Sn$_5$ZnO$_6$ [Pmm2, #25], +1% uniaxial strain along [010] by PBE+D3(BJ) (remark: doubtful: the gap is so narrow that the bands may be inverted) => harmonic average of the effective mass of holes over crystal directions 0.985 m0
CaSnS3 [R3m] by GGA-PBE => CBM effective mass 0.55 m0
In2Ga2SSe3 [P3m1], +2% biaxial strain in the (0001) plane, other dimensions held by r²SCAN+D3(BJ) => mean nearest-neighbor separation 2.539 Å, minimum first-shell distance around Ga 2.437 Å, longest Ga bond length in the first coordination shell 2.507 Å
MgLi$_2$SiS$_4$ [Pmn2$_1$, #31] by GGA-PBE => B$_0$ 41 GPa
WMoN$_2$ [Imm2, #44], +1% uniaxial strain along [010], other dimensions held by GGA-PBEsol => mean nearest-neighbor separation 2.172 Å, minimum first-shell distance around N 2.168 Å, longest N bond length in the first coordination shell 2.188 Å
MoSTe [P3m1, #156], -0.5% biaxial strain in the (0001) plane by PBE+D3(BJ) => near-Fermi-level density of states (DOS, window half-width ≈ 0.4 eV) 0.119 states/eV per atom, E$_{strain}$ 0.777 meV atom⁻¹, average of the two in-plane principal stresses (tension taken as positive) -1.073 GPa
Pb$_2$BiVO$_6$ [P4/mmm, #123], at 3 GPa by rev-vdW-DF2 (remark: not the ground state) => spin polarization near the Fermi level 63.81 %, maximum spin magnetic moment on a single atom 0.954 Bohr magnetons
La2Mn2O3Se2 [I4/mmm] by DFT-LDA => maximum spin magnetic moment on a single atom 4.480 Bohr magnetons; vs experiment: ordered moment = 4.223 μB (for Mn, 12 K, time-of-flight neutron powder diffraction)